Calculated properties

With DFT (r2SCAN), we obtain for Mo3Ta [Cmcm, orthorhombic] a formation enthalpy of -0.12 eV per atom.
Calculations on L12 Fe3Pt [Pm-3m, cubic] with hybrid DFT (HSE06) yield a mean atomic volume of 13.5 Å^3/atom. Experiment gives it a volume of 14.49 Å³/atom (diffraction).
With r²SCAN-L, we obtain for Ga3Al2AsSb4 [Imm2] (+1.5% uniaxial strain along [010]) a strain energy E_s of 2.363 meV atom⁻¹ and a uniaxial normal stress (compression negative) of 1.272 GPa.
Calculations on Cd3Mg3Se2Te4 [P3m1, trigonal] (under biaxial strain of -1% in the (0001) plane) with MACE-MPA-0 (machine-learned potential) yield a mean atomic volume of 32.8 Å^3/atom.